Calculated properties

At the r2SCAN meta-GGA level, Fe4Ni15Sn (space group P4/m) shows a net moment of 1.12 μB/atom. According to the study of doping limits (r²SCAN+rVV10, against HSE06's band edges), chalcopyrite ZnSnP2 (space group I-42d) has a p-type doping limit above the valence-band top of -0.02 eV and a n-type doping limit below the conduction-band bottom of 0.29 eV. At the r2SCAN meta-GGA level, antiperovskite NiFe3N shows a largest atomic moment of 2.57 μB, a magnetisation of 1.94 T, a size of the spin polarisation at Fermi level of 72 % and a lead of parallel spins over the best other order of 102 meV per magnetic atom. Measurements on NiFe3N (Pm-3m) find a saturation moment per atom of 1.43 μB (powder). According to r2SCAN meta-GGA, Fe3Ni4Ga (space group I4/mmm) has a shear modulus of 77 GPa and a Young's modulus of 204 GPa. At the r2SCAN meta-GGA level, V2AgTlO6(110) surface (space group No. 15) shows a semilocal electron affinity of 4.68 eV and a semilocal ionisation energy of 7.33 eV. According to r²SCAN+U+rVV10, MnCs2Cl6 (space group No. 225) has a calculated band gap of 1.24 eV. At the r2SCAN meta-GGA level, PbPt7S8O32(100) surface (space group No. 2) (remark: perhaps lowered by a distortion) shows a surface energy of 0.48 J/m2. According to G0W0 with spin-orbit coupling, InGeO3 (space group No. 162) has a calculated band gap of 3.51 eV.